Simulation summary

compound  space group  case  method  volume per atom [Å³ per atom]  experimental value
ordered Pd₂Ge₀.₅Si₀.₅  P6̄m2  -  r2SCAN+rVV10  14  -
As₃B₇InP₅  Cm  -  PET-OMAD-S (machine-learned potential)  14  -
Pb2FeNbO6  P4/mmm  +1.5% biaxial strain in the (100) plane  PET-OMat-S (machine-learned potential)  14  -
magnesium zinc oxide (MgZn₂O₃)  R3  under 5 GPa pressure  SevenNet-0 (machine-learned potential)  12  -
tin carbide (Sn₃C)  Pmn2₁  -  PBEsol  24  -
Co8SiGe3  Imm2  at 4 GPa  PBEsol  11  -
ordered ZrSi₀.₅Ge₀.₅O₄  Pmmm  biaxially strained by -1% in the (010) plane  PBEsol  11  -
CSi₁₁  Pm  -  GFN1-xTB (tight binding)  20  -
NbMo7N8  P3m1  -  WC  10  -
Ag3Au3Sb2  R3m  -  PET-OMat-S (machine-learned potential)  20  -
lithium hafnium oxide (Li₂HfO₃)  C2/m  -  PBE  11  -
ordered In₀.₂Ga₀.₂Al₀.₆P  Imm2  -  GFN1-xTB (tight binding)  23  -
AsO₇SbSi  P6₃  under 10 GPa pressure  PBE  13  -
SSiZr  P4/nmm  -  PBE  17  volume 16.86 Å³/atom (diffraction)
BiGe₂In₃Te₈  Pm  -  PBEsol  29  -
ZrTa3Nb4N8  P3m1  at 3 GPa  r2SCAN  11  -
CsMgCl3  P63/mmc  -  PBEsol  28  -
Ga₃PSb₂  Imm2  -  r2SCAN  26  -
intermetallic Pt₂Al₃  P3̄m1  under 12 GPa pressure  PET-OMat-S (machine-learned potential)  15  -
C11b NbSi₂  I4/mmm  -  vdW-DF  15  NbSi2 (P6222): volume 14.60 Å³/atom (diffraction)
Cu2CdZnO4  P4/mmm  -  PBEsol  10  -
CrB-type SiY  -  biaxially strained by -1.2% in the (100) plane  PBE  21  -
rock-salt CsI  -  biaxially strained by -3% in the (001) plane  r2SCAN  56  unstrained CsI (Pm-3m): volume 47.62 Å³/atom (diffraction)
hcp Co  P6₃/mmc  biaxially strained by -1.5% in the (0001) plane  MEAM (force field)  11  unstrained Co (P63/mmc): volume 11.07 Å³/atom (diffraction)